Mo3S4 (R-3): theory against experiment

Band gap: calculated: SOGGA 0.00 eV; BEEF-vdW 0.00 eV; DFT-PBEsol 0.00 eV; LAK 0.00 eV; GAM 0.00 eV; HSEsol 0.00 eV; WC 0.00 eV; DFT (LDA) 0.00 eV; DFT-HSE06 0.00 eV; DFT-r2SCAN 0.00 eV; AM05 0.00 eV; r2SCAN+rVV10 0.00 eV | experiment: 0 eV (Mo6PbS8 type, a metal, no gap)
Superconducting temperature: calculated: r2SCAN, by Allen and Dynes formula 17 K; DFT-r2SCAN 16 K; isotropic Eliashberg theory in r2SCAN 16.4 K; r2SCAN, by McMillan's formula 16 K | experiment: 1.85 K (Mo6PbS8 type)
Lattice constant c: calculated: DFT-r2SCAN 10.96 Å | experiment: 10.88 Å (diffraction)
Volume: calculated: BEEF-vdW 19.56 Å³/atom; r2SCAN+rVV10 18.97 Å³/atom; GAM 19.39 Å³/atom; PET-MAD-S 1.6 (machine-learned potential) 19.46 Å³/atom; DFT-r2SCAN 19.3 Å³/atom; CHGNet 0.3.0 (machine-learned potential) 19.91 Å³/atom; MACE-MPA-0 (machine-learned potential) 19.48 Å³/atom; DFT-PBEsol 18.65 Å³/atom; SOGGA 18.4 Å³/atom | experiment: 18.99 Å³/atom (diffraction)
Density: calculated: DFT-PBEsol 5.29 g/cm³; DFT-r2SCAN 5.11 g/cm³; r2SCAN+rVV10 5.2 g/cm³ | experiment: 5.2 g/cm³ (X-ray density from lattice parameters)
Lattice constant a: calculated: DFT-r2SCAN 9.239 Å | experiment: 9.2 Å (diffraction)